Computed values

formula & space group & system & theory & remark & result & experiment \\
\hline
Si₂GeO₆ & C222, orthorhombic & - & r2SCAN & - & distance from Ge to its farthest first-shell neighbor 1.727 Å & - \\
SnGe₄Si & P3m1, trigonal & -2.25% (112̄0) biaxial strain, out-of-plane dimension fixed & PBE & - & energy relative to the unstrained structure 11.84 meV/atom; mean biaxial stress (tension positive) -3.569 GPa & - \\
perovskite KZnF3 & Pm-3m & +2% uniaxial strain along [001], other dimensions held & PBEsol & - & frequency of the lowest Γ-point optical mode (negative values denote imaginary frequencies) 111.6 1/cm; average high-frequency dielectric constant 2.399; polarization-averaged long-wavelength refractive index 1.549; refractive index difference ne − no 0.001 & unstrained KZnF3 (Pm-3m): electronic permittivity 2.17 (single crystal, infrared reflectivity at room temperature), refractive index 1.53 (at 589 nm) \\
ZnSnPAs & I2₁2₁2₁, orthorhombic & ε_biax = +2% in the (001) plane & PBE & - & atomic volume 25 Å³/atom & - \\
RhRuZn₂ & Fm3̄m, cubic & - & MACE-MPA-0 (machine-learned potential) & - & atomic volume 14 Å³/atom & - \\
AgAuF₄ & I4/mcm, tetragonal & ε_biax = +2% in the (001) plane & r2SCAN & - & atomic volume 15 Å³/atom & unstrained AgAuF4 (I4/mcm): volume 15.12 Å³/atom (diffraction) \\
HfVSe₄ & P3̄m1, trigonal & ε_biax = -2% in the (0001) plane & PBE+D3(BJ) & - & atomic volume 21 Å³/atom & - \\
ZnC₆ & P6/mmm, hexagonal & - & PBEsol & - & mass density 2.151 g/cm³; mean NN distance 1.740 Å; a 4.259 Å; lattice parameter c 6.756 Å; ⟨d⟩ from the Zn site to its 12 NNs 3.664 Å & - \\
InAlS₃ & R3̄c, rhombohedral & - & LDA & - & atomic volume 19 Å³/atom & - \\
pyrite-type PdSe₂ & - & ε_biax = +0.8% in the (111) plane & r2SCAN+rVV10 & - & D(E) averaged from about 0.4 eV below to about 0.4 eV above EF 0.550 states/eV per atom & - \\
NbGa₂ & P6/mmm, hexagonal & - & LDA & - & atomic volume 15 Å³/atom & - \\
Ni₂SSe & P6̄m2, hexagonal & at 4.5 GPa & PBEsol & - & D(E) averaged from about 0.2 eV below to about 0.2 eV above EF 0.597 states/eV per atom; mean Fermi speed 3.909 10⁵ m/s & - \\
SrAl₂PbO₆ & P4/mmm, tetragonal & at 1.5 GPa & r2SCAN & - & atomic volume 11 Å³/atom & - \\
Re₃Co₃Pt₂ & Amm2, orthorhombic & - & LDA & doubtful: it includes the strain energy of another functional's geometry & formation energy 0.0 eV atom⁻¹ & - \\
Na₃Ag₃O₂I₂ & P4̄m2, tetragonal & ε_biax = -1% in the (001) plane & PBEsol & - & energy relative to the unstrained structure 0.776 meV/atom; mean biaxial stress (tension positive) -0.569 GPa & - \\
BiTe & Fm-3m & +1.5% biaxial strain in the (110) plane, other dimensions held & GFN1-xTB (tight binding) & - & frequency of the lowest Γ-point optical mode (negative values denote imaginary frequencies) 148.7 1/cm & - \\
w-BN & P6₃mc, hexagonal & ε_biax = -1.5% in the (0001) plane & PBEsol & - & energy relative to the unstrained structure 9.384 meV/atom; mean biaxial stress (tension positive) -17.44 GPa & - \\
CuBiNCl & R3m, rhombohedral & - & LDA & doubtful: the gap is so narrow that the bands may be inverted & effective mass of electrons 0.28 m_e & - \\
stishovite (SiO2) & P42/mnm & +6.75% shear strain between [001] and [110] & GW (G₀W₀@LDA) & - & calculated bandgap 8.1 eV & unstrained SiO2 (P42/mnm): optical gap 8.75 eV (single crystal, 290 K, optical absorption threshold) \\
SnSiO₄ & Cmmm, orthorhombic & uniaxially strained by +1% along [001] & PET-OMat-S (machine-learned potential) & - & atomic volume 10 Å³/atom & - \\
Li₂HCl & P4/mbm, tetragonal & - & PBE & - & frequency of the lowest Γ-point optical mode (negative values denote imaginary frequencies) -236.7 1/cm; average high-frequency dielectric constant 3.265 & - \\
1T-PtSe₂ & P3̄m1, trigonal & - & LDA & - & D(E) averaged from about 0.2 eV below to about 0.2 eV above EF 0.267 states/eV per atom; mean Fermi speed 4.688 10⁵ m/s & - \\
SrPbHf₂O₆ & Pmm2, orthorhombic & - & PBEsol & - & calculated smallest direct gap 3.398 eV & - \\
WMo₃Te₈ & P6̄m2, hexagonal & - & rev-vdW-DF2 & - & calculated bandgap 0.7 eV & - \\
Cs₃CoF₆ & Fm3̄m, cubic & - & HSE06 & not the ground state & calculated bandgap 0.0 eV & - \\
Na2CO3 & C2/m & +2.4% biaxial strain in the (100) plane & MACE-MPA-0 (machine-learned potential) & - & energy relative to the unstrained structure 3.802 meV/atom; mean biaxial stress (tension positive) 2.006 GPa & - \\
HfTi5N6 & P-1 & - & PBE & doubtful: it relaxed to a cell whose proportions differ from the given one's by over 8% & D(E) averaged from about 0.4 eV below to about 0.4 eV above EF 0.409 states/eV per atom; GH 177.4 GPa; Hill-averaged Young's modulus 435.4 GPa; Hill-averaged Poisson ratio 0.227; polycrystalline longitudinal sound velocity 8.510 km s⁻¹; transverse elastic wave velocity in the polycrystal 5.056 km s⁻¹ & - \\
B-phase VO₂ & - & +1.8% shear deformation between [010] and [001] & PBEsol & - & D(E) averaged from about 0.4 eV below to about 0.4 eV above EF 0.430 states/eV per atom; spin polarisation of the electronic states near the Fermi level 82.17 %; maximum spin magnetic moment on a single atom 0.792 μ_B; energy relative to the unstrained structure 0.734 meV/atom; τ_shear 1.178 GPa & - \\
MnFe₂Ga & I4/mmm, tetragonal & - & WC & - & D(E) averaged from about 0.4 eV below to about 0.4 eV above EF 0.806 states/eV per atom; maximum spin magnetic moment on a single atom 2.192 μ_B & - \\
In₃AlSb₂As₂ & C2, monoclinic & - & r2SCAN & - & effective mass of electrons 0.04 m_e & - \\
Sc₂PCl₂I & - & sheet, both in-plane lattice constants changed by +3% & PET-OMat-S (machine-learned potential) & - & energy relative to the unstrained structure 9.046 meV/atom; mean in-plane 2D stress (positive = tensile) 1.973 N/m & - \\
WP & P6̄m2, hexagonal & - & PET-OMAD-S (machine-learned potential) & - & formation energy -0.5 eV atom⁻¹ & - \\